DFT results

Crystal, Symmetry, System, Functional, Computed smallest valence-to-conduction band gap at the same k-point [eV], experiment
Ge1 O8 Si1 Sn2, Cmm2, -, HSE, 3.293, -
MgZn2O3, P3m1, -, PBE0@PBE, 3.618, "MgZn2O3 (alloy, P63mc): band gap 3.99 eV (film, optical transmission)"
Nb1 O8 Ta1 Y2, C222, -, PBE0@PBE, 4.696, -
ZrPtS4, P2/m, -1.5% uniaxial strain along [010], PBE0@PBE, 2.388, -
In7 N8 Sc1, C2/m, "-3% [001] uniaxial strain, lateral dimensions fixed", rev-vdW-DF2, 0.276, -
Al1 Ga1 In2 O6, R3, at a pressure of 12 GPa, WC, 2.451, -
Al1 Ga2 P3, Cmc2_1, +0.8% biaxial strain parallel to (100), HSE06@PBE, 2.435, -
InGa3Te4, P3m1, -, r²SCAN+D3(BJ), 0.677, -
Hf2 O8 Ti1 Zr1, Pmm2, at a pressure of 15 GPa, optB88-vdW, 2.387, -
B1 Li1 Se4 Si1, I-4, -, PBE0@PBE, 4.118, -
Ba3 O9 Ti2 Zr1, P4mm, -1.2% biaxial strain parallel to (001), AM05, 2.186, -
AlBNP, P3m1, -, GW (G0W0 from PBE), 2.260, -
Hf1 S1 Se1, R3m, "ε_[1-100] = +1.2%, uniaxial", HSE06@PBE, 1.874, -
Ge1 Si1, R-3m, -, GGA-PBEsol, 0.452, -
h-BN-type magnesia, -, at a pressure of 12 GPa, PBE0@PBE, 6.163, MgO (Fm-3m) at ambient pressure: band gap 7.8 eV
Mg1 O2 Zn1, P-4m2, "[100], [001] shear strain component = +5.4%", HSE06@PBE, 3.779, "Mg1 O2 Zn1 (alloy, P63mc): band gap 4.5 eV (film)"